DFT results

| crystal | space group | case | functional | remark | result | measured |
|---|---|---|---|---|---|---|
| Pt3In | Pm-3m, cubic | fixed Pt3Ag cell | LDA | - | bulk modulus 304 GPa | - |
| TiGe | P63/mmc | started as P63/mmc | LDA | - | volume 20.2 Å³ per atom | - |
| SnGeO2 | P4/nmm, tetragonal | - | rev-vdW-DF2 | - | volume 16.0 Å³ per atom | - |
| anti-CdI2-type Ti2O | P-3m1 | -4.5% biaxial strain in the (0001) plane, other dimensions held | PBEsol | - | density of states within about 0.2 eV of the Fermi level 0.347 states/eV per atom | - |
| TaWO4 | P-421m, tetragonal | - | LAK | - | density of states within about 0.4 eV of the Fermi level 0.338 states/eV per atom | - |
| SiGe | Ama2, orthorhombic | +1% axial strain in the [010] direction | Tersoff (force field) | - | volume 21.4 Å³ per atom | - |
| trigonal Te | P3121 | +1.5% uniaxial strain along [11-20], other dimensions held | PBE+D3(BJ) | - | lowest optical phonon at the zone centre (negative if imaginary) 77.77 cm⁻¹ | - |
| α-quartz SiO2 | P3221 | - | rigid-ion Morse (force field) | - | volume 12.7 Å³ per atom | volume 12.57 Å³/atom (diffraction) |
| Sr3SnTi2O9 | Cmmm | +2.4% biaxial strain in the (001) plane | PBEsol | - | energy relative to the unstrained cell 14.68 meV/atom; mean in-plane stress, positive in tension 7.809 GPa | - |
| LiCsBr2 | P4/mmm, tetragonal | - | HSE06@PBE | - | computed band gap 3.72 eV | - |
| TaCo3 | R-3m, rhombohedral | external pressure of 15 GPa | PBEsol | - | density of states within about 0.4 eV of the Fermi level 0.997 states/eV per atom | - |
| 3C-AlN | - | - | LDA | - | energy relative to the wurtzite structure 22.18 meV/atom | - |
| Mg2CrAg5C2 | P4/mbm | - | PBE | - | magnetic moment 0.00 μB per atom | - |
| InGa2AlSe6 | R3 | - | PBEsol | - | lattice constant a 6.573 Å; lattice constant c 17.68 Å; density 5.685 g/cm³; mean distance to the nearest neighbour 2.550 Å; shortest distance from Se to its first shell of neighbours 2.530 Å; longest distance from Se to its first shell of neighbours 2.801 Å | - |
| orthorhombic LaScO3 | Pnma | - | PBEsol | - | computed band gap 3.95 eV | band gap 6.0 eV (onset of optical conductivity) |
| ZnSe | P63/mmc, hexagonal | - | PBE+D3(BJ) | doubtful | shear modulus (Hill average) 13.94 GPa; Young's modulus (Hill average) 39.56 GPa; Poisson's ratio (Hill average) 0.419 | ZnSe (F-43m): shear modulus 29.1 GPa, Young's modulus 67.2 GPa (polycrystal, 298 K, chemical vapour deposited), Poisson's ratio 0.28 (polycrystal, CVD) |
| RhIr2NbO8 | Imm2 | - | WC | doubtful: it includes the strain energy of another functional's geometry | formation energy -1.34 eV per atom | - |
| Pt2PdNiSi4 | Pm, monoclinic | (100) in-plane biaxial strain of +1.2% | MACE-MPA-0 (machine-learned potential) | - | volume 14.6 Å³ per atom | - |
| LiZrNbAg | Pmm2, orthorhombic | (100) in-plane biaxial strain of +2% | PBE | - | lattice constant a 2.740 Å; lattice constant b 4.540 Å; lattice constant c 12.09 Å; density 6.600 g/cm³; mean distance to the nearest neighbour 2.701 Å; shortest distance from Li to its first shell of neighbours 2.652 Å | - |
| Mn2FeCuSb2 | R3m, rhombohedral | - | PET-OMat-S (machine-learned potential) | - | lowest optical phonon at the zone centre (negative if imaginary) 75.57 cm⁻¹ | - |
| famatinite-type Cu3AsSe4 | - | (100) in-plane biaxial strain of +0.75% | PBE | - | lattice constant c 11.28 Å; density 5.397 g/cm³; mean distance to the nearest neighbour 2.426 Å; shortest distance from Se to its first shell of neighbours 2.411 Å; longest distance from Se to its first shell of neighbours 2.510 Å; strain normal to the (100) plane -0.942 % | unstrained Cu3AsSe4 (I-42m): a = 5.57, c = 10.957 Å (298 K), density 5.61 g/cm³ |
| W3MoSe8 | P-6m2 | - | HSE06@PBE | - | computed band gap 1.22 eV | - |
| GeSiS2Se2 | C2, monoclinic | +0.5% axial strain in the [001] direction | LDA | - | volume 23.3 Å³ per atom | - |
| MnZnPI | Cm | +2.25% biaxial strain in the (010) plane, other dimensions held | BLYP | - | magnetic moment 0.00 μB per atom | - |